Compound & Space group & Case & Theory & Result & experiment \\
\hline
AgAuS & C2/m & - & r²SCAN+rVV10 & bulk modulus K 48 GPa & - \\
Na$_{2}$MnCl$_{4}$ & Pbam & - & r²SCAN+U & volumetric mass density 2.55 g/cc; E$_{compound}$ − E$_{competing}$ phases 6 meV per atom & density 2.54 g/cm³ (Sr2PbO4 type, single crystal, X-ray density) \\
MnInSn & P4/nmm & - & DFT-r2SCAN & total magnetic moment per atom 0.00 μB per atom & - \\
Ta4C2PCl & P-3m1 & - & r²SCAN+rVV10 & average volume per atom 14.4 Å³/atom & - \\
ThIrIn & Pnma & - & DFT-r2SCAN & ΔH$_{f}$ -0.86 eV per atom & - \\
epsilon-ZrH$_{2}$ & I4/mmm & compare: elements & RPBE & RPBE equilibrium volume 9.35 Å³/atom; ΔE$_{f}$ (RPBE) -0.479 eV per atom & volume 9.25 Å³/atom (diffraction), formation enthalpy -166.1 kJ/mol (298 K, solution calorimetry in HF) \\
ScIrAl & P-62m & - & DFT-r2SCAN & volumetric mass density 8.56 g/cc; E$_{coh}$ 5.92 eV per atom; DOS at the Fermi level 0.65 per eV per atom & - \\
K$_{3}$P & P6$_{3}$/mmc & - & an optimally tuned hybrid (PBE-based) & offset of the lowest direct gap above the band gap, calculated with the optimally tuned hybrid 0.07 eV; optimally tuned α$_{SR}$ 25.3 %; WF spread Ω for the orbital used to tune the hybrid 3.62 Å² & - \\